Cr2B [Fddd] (+3.6% biaxial strain in the (001) plane) was studied in HSEsol, where its density of states within about 0.4 eV of the Fermi level equals 0.512 states/eV per atom. Within GGA-PBEsol, Cs1 H1 Pb1 [P2<sub>1</sub>/m] (using the CsSnH cell parameters) is found to have a theoretical band gap of 0.4 eV. Within r²SCAN+D3(BJ), Bi1 Ca1 O3 [R-3] is found to have a volume of 15 Å³ per atom. As1 Mn1 Na1 O4 [I-4] (parallel (FM) spin order) was studied in PBEsol+U, where its theoretical band gap equals 2.0 eV. Co1 Pd2 [Cmcm] (parallel (FM) spin order) was studied in HSE, where its net moment equals 1.0 μB per atom. 4H-SnS2 [P63mc] (+2% uniaxial strain along [11-20], other dimensions held) was studied in mTASK, where its median energy of the optical transitions equals 7.209 eV. Co2 Fe1 Pt5 [Amm2] was studied in PET-OMat-S (machine-learned potential), where its volume equals 14 Å³ per atom. Within PBEsol+DMFT, Ti2MnFeIr2Al2 [P-4m2] is found to have a largest lasting moment of a d shell in the paramagnet of 1.071 μB, a largest instantaneous moment of a d shell of 2.098 μB and a mass enhancement of the quasiparticles of 1.755. Within HISS, Al1 Fe6 Ge1 [P-6m2] (FM spin arrangement) is found to have a theoretical band gap of 0.0 eV. KNa2YCl6 [R3] was studied in GGA-PBEsol (remark: without LO-TO splitting), where its top optical phonon equals 263 cm⁻¹. NaLi3Au4Br8 [R-3m] (-1.2% biaxial strain in the (0001) plane) was studied in HSE, where its lattice constant a equals 8.329 Å, its lattice constant c equals 22.99 Å, its density equals 5.305 g/cm³, its mean distance to the nearest neighbour equals 2.503 Å, its shortest distance from Li to its first shell of neighbours equals 2.744 Å and its longest distance from Li to its first shell of neighbours equals 2.793 Å. Bi2 C2 Ga1 In1 O2 [P3m1] was studied in GGA-PBEsol, where its elastic constant C13 equals 86.95 GPa, its elastic constant C33 equals 231.5 GPa, its elastic constant C44 equals 46.17 GPa, its Poisson's ratio (Hill average) equals 0.324, its longitudinal speed of sound in a polycrystal equals 4.742 km/s and its transverse speed of sound in a polycrystal equals 2.421 km/s. In the lab, unstrained BiTaO4 (phase not stated) shows a band gap of 2.7 eV. Within HSE, bismuth tantalate (BiTaO<sub>4</sub>) [P2/c] (using the InTaO<sub>4</sub> cell parameters) is found to have a theoretical band gap of 3.6 eV. Within DD-RSH-CAM, C<sub>46</sub>H<sub>44</sub>N<sub>6</sub>S<sub>2</sub> [P-1] is found to have a theoretical band gap of 1.8 eV. Within HSE, orthorhombic calcium zirconate (+2.4% biaxial strain parallel to (010), zero out-of-plane strain) (remark: doubtful: two programs disagree under PBEsol) is found to have an energy relative to the unstrained cell of 17.13 meV/atom. Measurements on RbAuF4 (I4/mcm) at ambient pressure find a volume of 18.86 Å³/atom (diffraction). Within GGA-PBEsol, rubidium tetrafluoroaurate (RbAuF<sub>4</sub>) [P4/mmm] (at a pressure of 10 GPa) is found to have a volume of 17 Å³ per atom. Within PET-OMat-S (machine-learned potential), Ge1 Pt1 Zn2 [P6<sub>3</sub>/mmc] (-1.5% isotropic strain within the (0001) plane) is found to have an energy relative to the unstrained cell of 6.225 meV/atom and a mean in-plane stress, positive in tension of -4.193 GPa. Al1 Pt5 [Cmmm] was studied in HSE, where its theoretical band gap equals 0.0 eV. In the lab, Cd2CuC10N4O8H14Cl4 (P-1) shows a volume of 12.39 Å³/atom (190 K, diffraction). Within HSE, Cd2CuC10N4O8H14Cl4 [P-1] is found to have a volume of 13 Å³ per atom. Within r²SCAN+rVV10, MoMnCo6 [P-6m2] (remark: doubtful: it includes the strain energy of another functional's geometry) is found to have an energy of formation of 0.1 eV per atom. Co1 Hf3 Ni2 Si3 [P3m1] was studied in MS1 (remark: doubtful: it includes the strain energy of another functional's geometry), where its energy of formation equals -0.4 eV per atom. Within MACE-MPA-0 (machine-learned potential), Ir1 Ni3 Si5 Ta3 [R3m] (remark: without LO-TO splitting) is found to have a top optical phonon of 306 cm⁻¹. RuCo3Al4 [P4/mmm] was studied in GGA-PBEsol, where its density of states within about 0.2 eV of the Fermi level equals 0.326 states/eV per atom. Nb3 Te8 V1 [P-6m2] was studied in r²SCAN+D3(BJ), where its volume equals 27 Å³ per atom.